| Crystal | Space group | System | measured | Functional | Result |
|---|---|---|---|---|---|
| TaCo$_{4}$Cu | F$\bar{4}$3m | - | - | PET-OMat-S (machine-learned potential) | longitudinal speed of sound in a polycrystal 5.163 km/s; transverse speed of sound in a polycrystal 2.661 km/s; elastic Debye temperature 387.6 K |
| Zr$_{3}$GeO$_{8}$ | I$\bar{4}$2m | +1.6% uniaxial strain along [001] | - | PET-OMAD-S (machine-learned potential) | energy relative to the unstrained cell 2.317 meV/atom; uniaxial stress, positive in tension 4.192 GPa |
| C$_{23}$H$_{25}$NO$_{4}$ | P$\bar{1}$ | at 2 GPa | C23H25NO4 (P-1) at ambient pressure: volume = 9.66 Å³/atom (173 K, diffraction) | PET-MAD-S 1.6+D3(BJ) (machine-learned potential) | volume 8.2 Å³ per atom |
| Fe$_{2}$Cu$_{4}$InGa | P4/mmm | - | - | PBEsol+SOC | density of states within about 0.2 eV of the Fermi level 0.857 states/eV per atom; largest spin moment on one atom 2.458 μB; largest orbital moment on one atom, in size 0.084 μB |